DFT results

PET-OMat-S (machine-learned potential) gives rhombohedral HgCdSTe (R3m) a cell volume per atom of 31.4 A^3/atom.
SevenNet-0 (machine-learned potential) gives monoclinic In2GaAlO6 (Cm) a cell volume per atom of 12.1 A^3/atom.
HSE06@PBE gives α-GaPO4 ((0001) biaxial strain, ε = -1%) a calculated minimum vertical band gap of 6.473 eV. As measured, unstrained GaPO4 (P3121) has a band gap of 7.1 eV.
optB86b-vdW gives trigonal TaNb2WC2 (P3m1) (P3m1-ordered, unlike-pair fraction 10%) an electronic density of states near the Fermi level (within about 0.4 eV) of 0.433 states/eV per atom.
DFT (PBEsol) predicts that orthorhombic SnSi3O8 (Cmmm) (remark: without LO-TO splitting) has a highest phonon wavenumber at q = 0 (without LO–TO splitting) of 893 cm-1.
PET-OMAD-S (machine-learned potential) gives TiSiC2 (P3m1) (-0.8% biaxial strain in the (0001) plane) a strain energy of 1.668 meV/atom and an average in-plane stress (tensile positive) of -2.948 GPa.
PBE+D3(BJ) predicts that Ga2Se2Te (R3m) has a ΔEf of -0.34 eV atom⁻¹.
DFT (PBEsol) predicts that PbRuO3 (Pm-3m) (at 7.5 GPa) has a cell volume per atom of 11.7 A^3/atom.
PET-MAD-S 1.6 (machine-learned potential) gives monoclinic Pt2SeTe3 (Pm) a ΔEf of -0.45 eV atom⁻¹.
r2SCAN meta-GGA predicts that tetragonal Ti2HfCN2 (I4/mmm) has a cell volume per atom of 10.6 A^3/atom.
DFT (PBE) gives Al a C44 of 35.10 GPa. In experiments on it, the C44 is 28.5 GPa (cubic, single crystal, 298 K).
vdW-DF2 predicts that monoclinic YInAl2N4 (Cm) has a calculated minimum vertical band gap of 1.912 eV.
DFT-LDA gives orthorhombic WGeSi (Cmcm) (-1.6% axial strain in the [100] direction) a calculated band-gap energy of 0.00 eV.
MACE-MPA-0 (machine-learned potential) predicts that CdPbO3 (Pm-3m) (remark: without LO-TO splitting) has a highest phonon wavenumber at q = 0 (without LO–TO splitting) of 712 cm-1.
DFT (PBEsol) predicts that monoclinic AlInGa4As6 (Cm) ((001) biaxial strain, ε = +3.6%) has a cell parameter a of 7.273 Å, a lattice constant b of 12.60 Å, a lattice parameter c of 6.943 Å, a theoretical density of 4.849 g cm⁻³, an average nearest-neighbor distance of 2.480 Å and a min. Al–1NN distance of 2.455 Å.
GW (G0W0@PBE) gives trigonal GaAl2AsSb2 (P3m1) a calculated minimum vertical band gap of 0.666 eV.
PET-OMAD-S (machine-learned potential) gives CaF2-type NiSi2 (-0.8% axial strain in the [001] direction) (remark: without LO-TO splitting) a highest phonon wavenumber at q = 0 (without LO–TO splitting) of 326 cm-1.
SCAN gives rhombohedral CuNbO3 (R-3c) (remark: doubtful) a hole effective mass (harmonic mean over directions) of 2.426 m₀.
DFT (PBEsol) predicts that monoclinic HfZrO4 (P2_1/m) ((001) biaxial strain, ε = -0.8%) (remark: doubtful) has a hole effective mass (harmonic mean over directions) of 1.892 m₀.
DFT (PBEsol) gives trigonal ScGaN2 (P3m1) (with the lattice vectors of ScAlN2) an average nearest-neighbor distance of 1.960 Å and a mean distance d_avg of the 4 nearest atoms from the Ga site of 1.970 Å.
DFT (PBE) predicts that monoclinic ZrTaNbN3 (C2/c) has a cell volume per atom of 11.3 A^3/atom.
DFT (PBEsol) predicts that ZrW3TiC5 (R3m) (at 6 GPa) has a cell parameter a of 3.093 Å, a lattice parameter c of 37.76 Å, a theoretical density of 11.95 g cm⁻³, an average nearest-neighbor distance of 2.164 Å, a min. W–1NN distance of 2.149 Å and a maximum distance from W to its first-shell neighbors of 2.183 Å.
r2SCAN meta-GGA predicts that orthorhombic Ta2AsP (Imm2) (+1.5% axial strain in the [010] direction) has a cell volume per atom of 16.6 A^3/atom.
DFT (PBEsol) gives cubic SnPd3 (Pm-3m) (with the lattice vectors of CoPd3) a bulk modulus of 351 GPa.